DFT results

Nb (I4/mmm), neutral niobium self-interstitial (Nb_i), under +1.5% of biaxial strain in the (001) plane, 32-atom cell
functional: PBEsol
density of states N(E) averaged over approximately E_F ± 0.4 eV: 1.085 states/eV per atom

CrB-type NbB, (001) surface plane, 4.8 Å film
functional: PBE
surface energy per unit area: 3.26 J m⁻²

ferroelectric LiTaO3 (R3c), (11-20) surface plane, 7.8 Å film
functional: PBE
⟨d_NN⟩: 1.906 Å
geometric slab thickness excluding atomic radii: 7.960 Å
shortest interatomic distance d_min: 1.796 Å

Gd2O3, (0001) slab, about 12 Å thick, with S for the outermost O
functional: PBEsol
maximum local spin moment: 6.780 μ_B

Sc2Ge2S5 (P-3m1), isolated sheet, 2 layers
functional: rev-vdW-DF2
CBM depth below vacuum: 5.19 eV

YSc2InN4 (I-4m2)
functional: HSE06
calculated bandgap: 1.76 eV

TiTaSi4 (Amm2), germanium-for-silicon substitution (GeSi) (site 3 of 4), 25% Ge
functional: r2SCAN+SOC
density of states N(E) averaged over approximately E_F ± 0.4 eV: 0.404 states/eV per atom

rhombohedral GeTe
functional: PBE
V/N: 28.2 Å^3/atom
expt.: GeTe (Fm-3m): volume = 27.16 Å³/atom (diffraction)